We ran HSE06 on β-Y2Si2O7 and found that its E_f is -3.39 eV/atom. We ran r2SCAN on rhombohedral In6AlAs6P (R3m) and found that its E_f is -0.41 eV/atom. We ran HSE06 on TiO (P-62m) (-0.75% biaxial strain in the (0001) plane) and found that its computed band gap Eg is 0.00 eV. We ran r2SCAN on MoAlOF2 (P4/mmm) (on the lattice of MoInOF2) and found that its near-Fermi-level density of states (DOS, window half-width ≈ 0.2 eV) is 0.554 states/eV per atom and its spin polarization near the Fermi level is -46.81 %. When trigonal BaZn7O8 (barium zinc oxide) (P3m1) is calculated with r2SCAN, the density is 5.715 g/cm³, the avg. NN distance rNN is 1.997 Å, the lattice constant a is 6.686 Å, the length of lattice vector c is 5.426 Å and the average of the 3 shortest interatomic distances from the Ba site is 2.393 Å. We ran r2SCAN on Ga7NP6 (R3m) and found that its cell volume per atom is 19.0 Å³/atom. When orthorhombic TiSi2O6 (C222) (P = 5 GPa) is calculated with PBEsol, the cell volume per atom is 15.1 Å³/atom. When C6H8FNSe2 (P41) is calculated with r2SCAN+D3(BJ)-ATM (remark: doubtful), the electron effective mass m* is 3.41 m_e. When tetragonal CaHF (P4/nmm) is calculated with LDA, the computed band gap Eg is 2.23 eV. When C5H3ClN2O2 (P1) (at 4 GPa) is calculated with r2SCAN+D3(BJ)-ATM+SOC, the electron effective mass m* is 1.62 m_e. We ran HSE06+D3(BJ) on AsS2 (P21) and found that its computed band gap Eg is 1.85 eV. We ran HSEsol on GeSe2 (P41212) and found that its computed Eg^dir is 2.337 eV. When GeSe2 (P21/c) is measured, the band gap is 2.74 eV (at an unstated temperature). We ran PET-OMat-S (machine-learned potential) on tetragonal Mn-Fe-Pt-Ni compound MnFe2Pt2Ni5 (P4mm) (ε_[001] = -3.6%, uniaxial) and found that its cell volume per atom is 12.3 Å³/atom. When tetragonal Al-Pt-Ni compound Al5PtNi2 (I4/mmm) is calculated with r2SCAN, the bulk elastic modulus is 160 GPa. When Bi3S4 (C2/m) is calculated with LDA (remark: doubtful: it includes the strain energy of another functional's geometry), the E_f is -0.37 eV/atom. We ran r2SCAN on orthorhombic BaTeBr (Immm) (remark: doubtful) and found that its electron effective mass m* is 0.23 m_e. When Ti3Pd2PtIn3 (P-62m) (+3.6% uniaxial strain along [0001]) is calculated with HSE06 (remark: doubtful), the E_strained − E_unstrained is 8.515 meV atom⁻¹ and the axial stress under uniaxial loading (tensile positive) is 4.025 GPa. We ran HSE06 on CsTlAg2Br4 (I222) and found that its Hill-averaged Poisson ratio is 0.364, its polycrystalline longitudinal elastic wave velocity vl is 1.470 km s⁻¹, its S-wave velocity of the polycrystalline material is 0.679 km s⁻¹ and its Debye temperature from elastic constants is 67.46 K. When trigonal Mo2S2SeTe (P3m1) is calculated with LDA, the cell volume per atom is 19.3 Å³/atom. When In2Ga2P3As (Pm) (+0.75% biaxial strain in the (001) plane) is calculated with PBEsol (remark: doubtful: the gap is so narrow that the bands may be inverted), the directional harmonic mean hole mass ⟨1/mh*⟩⁻¹ is 0.091 m_e. We ran SCAN on bcc Sn (Im-3m) (at 3 GPa) and found that its near-Fermi-level density of states (DOS, window half-width ≈ 0.2 eV) is 0.517 states/eV per atom and its avg. Fermi velocity vF is 16.27 10⁵ m/s. We ran r2SCAN on rhombohedral InGa6P3As4 (R3m) (+3% equibiaxial strain in (0001)) and found that its E_strained − E_unstrained is 20.20 meV atom⁻¹ and its average in-plane stress (tensile positive) is 4.626 GPa. When trigonal BAl2P2As (P3m1) is calculated with PBEsol, the E_f is -0.26 eV/atom. We ran PBEsol on Ni3Li (Pmm2) and found that its density is 7.286 g/cm³, its avg. NN distance rNN is 2.430 Å, its lattice constant a is 2.431 Å, its b-axis lattice constant is 4.032 Å, its length of lattice vector c is 4.255 Å and its average of the 12 shortest interatomic distances from the Li site is 2.455 Å. We ran r2SCAN on Mg2HfGeO6 (R3) (+3.6% uniaxial strain along [0001]) and found that its electron effective mass m* is 0.47 m_e. We ran PBEsol on orthorhombic TiSSe (I212121) (ε_[010] = +1%, uniaxial) and found that its lattice constant a is 5.476 Å, its b-axis lattice constant is 5.559 Å, its length of lattice vector c is 10.12 Å, its density is 3.425 g/cm³, its avg. NN distance rNN is 2.303 Å and its shortest Ti–X distance (X in the first shell) is 2.261 Å. We ran r2SCAN on permingeatite (Cu3SbSe4) (ε_[001] = -1%, uniaxial) and found that its computed band gap Eg is 0.00 eV. As measured, unstrained Cu3SbSe4 (I-42m) has a band gap of 0.31 eV (298 K). When antiperovskite Ba3SnO (Pm-3m) (+3.6% biaxial strain in the (110) plane) is calculated with LDA, the E_strained − E_unstrained is 20.38 meV atom⁻¹ and the average in-plane stress (tensile positive) is 3.029 GPa. We ran PBEsol on monoclinic SnPd2SbBi2 (Cm) and found that its cell volume per atom is 24.2 Å³/atom. When monoclinic CdBr3 (cadmium bromide) (C2) is calculated with TASK (remark: doubtful), the electron effective mass m* is 3.61 m_e. We ran MACE-MPA-0 (machine-learned potential) on Nb2VCr2N5 (R3m) and found that its bulk elastic modulus is 254 GPa. We ran PBEsol+D3 on trigonal CsKZn2As2 (cesium potassium zinc arsenide) (P-3m1) and found that its directional harmonic mean hole mass ⟨1/mh*⟩⁻¹ is 0.091 m_e.